First-principles data

formula & space group & case & method & remark & highest optical phonon frequency at Γ [1/cm] & experimental value \\
\hline
InS & C2/m & +3% (010) biaxial strain & DFT-LDA & without LO-TO splitting & 281 & unstrained InS (Pnnm): highest zone-centre phonon 317.6 cm⁻¹ (single crystal, 300 K, Raman scattering) \\
InOCl & - & atomically thin sheet & DFT (PBE) & without LO-TO splitting & 588 & - \\
NaCl-type MgSe & - & - & r2SCAN+rVV10 & without LO-TO splitting & 190 & - \\
Ga$_2$PAs & Pmn2$_1$ & -2% (001) biaxial strain & r2SCAN meta-GGA & without LO-TO splitting & 383 & - \\
Mn$_2$BiAs & P$\bar{6}$m2 & - & SevenNet-l3i5 (machine-learned potential) & without LO-TO splitting & 222 & - \\
LiInO$_2$ & R$\bar{3}$m & +1.5% strain along [0001], no Poisson relaxation & PET-OMAD-S (machine-learned potential) & without LO-TO splitting & 470 & - \\
Co5Zn8 & I-43m & - & PET-OMat-S (machine-learned potential) & without LO-TO splitting & 252 & - \\
beta-MgCl$_2$ & P$\bar{3}$m1 & +1.5% (0001) biaxial strain & PBEsol+D3(BJ) & without LO-TO splitting & 361 & - \\
Pt$_2$AlO$_4$ & Fd$\bar{3}$m & - & MACE-MPA-0 (machine-learned potential) & without LO-TO splitting & 670 & - \\
Ir$_{4}$MoTi & F$\bar{4}$3m, #216 & - & PET-OMat-S (machine-learned potential) & without LO-TO splitting & 289 & - \\
NiZnSe$_2$ & R$\bar{3}$m & - & DFT (PBEsol) & without LO-TO splitting & 217 & - \\
SiO$_2$ & Fddd & +1% (001) biaxial strain, out-of-plane dimension fixed & DFT (PBEsol) & without LO-TO splitting & 1211 & unstrained SiO2 (P42/mnm): highest zone-centre phonon 966.2 cm⁻¹ (Raman) \\